formula, space group, system, experiment, functional, result
NaYOsH6, F-43m, under 12 GPa, -, r2SCAN, lowest optical phonon at the zone centre (negative if imaginary) 193.0 cm⁻¹; mean electronic relative permittivity 5.075; long-wavelength refractive index (mean over directions) 2.253; birefringence (extraordinary less ordinary index) 0.000
WZn2Ag, P4/mmm, -, -, PBEsol, lowest optical phonon at the zone centre (negative if imaginary) 74.35 cm⁻¹
ZnCdO2, P4/mmm, +2.4% uniaxial strain along [001], -, PBEsol, lowest optical phonon at the zone centre (negative if imaginary) -150.3 cm⁻¹
Sr2HfO4, Pbam, under biaxial strain of +3% in the (001) plane, -, r2SCAN, lowest optical phonon at the zone centre (negative if imaginary) 58.78 cm⁻¹
Cu2AlBS4, I-4, under biaxial strain of -0.8% in the (001) plane, -, SevenNet-0 (machine-learned potential), lowest optical phonon at the zone centre (negative if imaginary) 81.65 cm⁻¹
ZnAl2SeTe3, P1, -, -, MACE-MPA-0 (machine-learned potential), lowest optical phonon at the zone centre (negative if imaginary) 60.98 cm⁻¹
Au4In7Sn, P-43m, -, -, HSE06, lowest optical phonon at the zone centre (negative if imaginary) 54.31 cm⁻¹
sodium zinc antimonide, P-6m2, -, -, PBEsol, lowest optical phonon at the zone centre (negative if imaginary) 46.44 cm⁻¹
Co2AgGa2, P-3m1, -, -, PBEsol, lowest optical phonon at the zone centre (negative if imaginary) 111.8 cm⁻¹
Rb2HgGeSe4, I-42m, -, -, PBEsol, lowest optical phonon at the zone centre (negative if imaginary) 36.27 cm⁻¹; mean electronic relative permittivity 6.138; long-wavelength refractive index (mean over directions) 2.478; birefringence (extraordinary less ordinary index) 0.482
PdMgF6, R-3, -, -, PET-OMAD-S (machine-learned potential), lowest optical phonon at the zone centre (negative if imaginary) 129.8 cm⁻¹; mean lattice thermal conductivity at 300 K 8.839 W/(m K); lattice thermal conductivity across the c axis at 300 K 7.660 W/(m K); lattice thermal conductivity along the c axis at 300 K 11.20 W/(m K); mean lattice thermal conductivity at 300 K with a single isotope of each element 8.895 W/(m K)
YPd2Ge2, I4/mmm, -0.5% uniaxial strain along [100], -, PBEsol, lowest optical phonon at the zone centre (negative if imaginary) 82.95 cm⁻¹
MoGe, P4/nmm, -, -, r2SCAN, lowest optical phonon at the zone centre (negative if imaginary) 163.8 cm⁻¹; resistivity from phonons at 300 K (in the basal plane) 17.03 μΩ cm; resistivity from phonons at 300 K (along c) 26.20 μΩ cm; electron-phonon coupling constant λ 0.209; electrons' mean free path at 300 K 12.20 nm
SrLa2Te2F4, I4/mmm, -, -, HISS, lowest optical phonon at the zone centre (negative if imaginary) 64.35 cm⁻¹
ferroselite (iron diselenide), -, -, "thermal conductivity 7.96 W/(m K) (polycrystal, 99.7% dense, 300 K, less the electrons' part, laser flash)", PBEsol, lowest optical phonon at the zone centre (negative if imaginary) 149.4 cm⁻¹; mean lattice thermal conductivity at 300 K 29.91 W/(m K); mean lattice thermal conductivity at 300 K with a single isotope of each element 35.53 W/(m K)
InTlAl3Sb5, Imm2, -, -, PBEsol, lowest optical phonon at the zone centre (negative if imaginary) 26.88 cm⁻¹
In3GaAl2N6, P3m1, -, -, MACE-MPA-0 (machine-learned potential), lowest optical phonon at the zone centre (negative if imaginary) 52.84 cm⁻¹
ScTi2RuN, I4/mcm, -, -, PBEsol, lowest optical phonon at the zone centre (negative if imaginary) -43.00 cm⁻¹
lanthanum copper oxytelluride, P4/nmm, -, -, PBEsol, lowest optical phonon at the zone centre (negative if imaginary) 27.23 cm⁻¹
La3Ga, I4/mmm, -, -, PET-OMAD-S (machine-learned potential), lowest optical phonon at the zone centre (negative if imaginary) 38.87 cm⁻¹
TaCu5, P-62m, -, -, PBEsol, lowest optical phonon at the zone centre (negative if imaginary) 94.67 cm⁻¹; resistivity from phonons at 300 K (in the basal plane) 11.67 μΩ cm; resistivity from phonons at 300 K (along c) 18.78 μΩ cm; electron-phonon coupling constant λ 0.201; electrons' mean free path at 300 K 10.51 nm
TaVGa2, Amm2, -, -, r2SCAN, lowest optical phonon at the zone centre (negative if imaginary) 67.13 cm⁻¹
LuRu2RhB2, Cmmm, -, -, PBEsol, lowest optical phonon at the zone centre (negative if imaginary) 50.80 cm⁻¹
MgNiP, P-6m2, -, -, PBEsol, lowest optical phonon at the zone centre (negative if imaginary) 204.3 cm⁻¹